TiNiO$_3$ (space group P1, No. 1) / r²SCAN+U / μ$_{0M}$: 0.077 T; vs experiment: TiNiO3 (R-3): saturation moment per atom = 0.446 μB (in a saturating field, 1.5 K, pulsed-field magnetisation)
Ni$_2$Mn (space group Cmcm, No. 63) / DFT (r2SCAN) / ω$_p$: 5.45 eV / r.m.s. Fermi speed: 4.92 ×10⁵ m/s / ρλ: 9.82 ×10⁻¹⁶ Ω m² / smallest intraband plasma frequency: 5.07 eV / maximum plasma frequency: 6.02 eV / best-axis ρλ: 7.17 ×10⁻¹⁶ Ω m²
C$_{16}$H$_{30}$NiO$_6$ (space group P$\bar{1}$, No. 2) / r²SCAN+rVV10 / net magnetization: 0.04 Bohr magnetons per atom
Na2PbMnBr6 (space group R3) / hybrid DFT (HSE06) / size of the largest magnetic moment inside any manganese atomic sphere: 4.56 μB